First-principles data

Ba₂SrHf₃O₉ [P3̄m1] by WC => calculated smallest valence-to-conduction band gap at the same k-point 3.786 eV
KO₄I [F4̄3m] by MACE-MPA-0 (machine-learned potential) => E_f -0.79 eV per atom [experiment: KO4I (I41/a): formation enthalpy = -467.2 kJ/mol (298 K)]
K2Ca2AsP [P4mm] by DFT (LDA) => bulk modulus K 26 GPa
2H delafossite AuAlO₂, -1% equibiaxial strain in (0001) by DFT-PBEsol => average volume per atom 11.0 Å³/atom
Sb₄S₃SeTe₂, atomically thin sheet, +4% uniaxial strain along the shortest lattice vector, other dimensions fixed by DFT (LDA) (remark: doubtful) => E_vac − E_CBM 4.98 eV
α-Sr₃P₂O₈, +2% strain along [112̄0], no Poisson relaxation by LAK => electron effective mass m* 0.45 mₑ
Al5GaAs6 [P31m] by PBE+D3 => calculated smallest valence-to-conduction band gap at the same k-point 1.494 eV
Co₂PtNiGe₈ [C2/m], biaxially strained by +1.6% in the (001) plane, cell otherwise fixed by DFT-PBEsol => electronic DOS in a window of about ±0.4 eV centered on the Fermi energy 0.364 states/eV per atom, elastic strain energy 6.622 meV/atom, average in-plane stress (σxx + σyy)/2 (tensile > 0) 4.311 GPa
Ti₂Si₃C₃Sn₂ [P3m1], constrained to the Pb₂Si₃C₃Sn₂ lattice by DFT (LDA) => net magnetization 0.15 Bohr magnetons per atom
LiMnHf2F11 [Cm] by DFT-r2SCAN => net magnetization 0.33 Bohr magnetons per atom
Mo₃ReS₈ [Pmm2], +2% equibiaxial strain in (010) by PBE+D3(BJ) => longest Mo bond length in the first coordination shell 2.448 Å, lattice strain perpendicular to the (010) planes -0.877 %
4H-SiC [P63mc], +1.6% uniaxial strain along [1-100] by Vashishta (force field) => average volume per atom 10.4 Å³/atom [experiment: unstrained SiC (R3m): volume = 10.35 Å³/atom (diffraction)]
TiNbCo₄Al₂ [P4̄m2], -0.5% equibiaxial strain in (001) by DFT-PBE (remark: doubtful: the average over energy may be far from the value at the Fermi level itself, and can even change the other way) => electronic DOS in a window of about ±0.2 eV centered on the Fermi energy 0.905 states/eV per atom
PbSnSSe [P4/mmm] by DFT-r2SCAN => mass density 6.707 g/cm^3, average nearest-neighbour interatomic distance 2.998 Å, unit-cell edge length a 4.239 Å, lattice constant c 6.019 Å, mean Sn-site bond distance (CN = 6) 3.002 Å
Al₄PAs₃ [Cm] by PW91 => E_f -0.59 eV per atom
InGa₃As₃P [Amm2] by DFT-PBEsol => E_f -0.26 eV per atom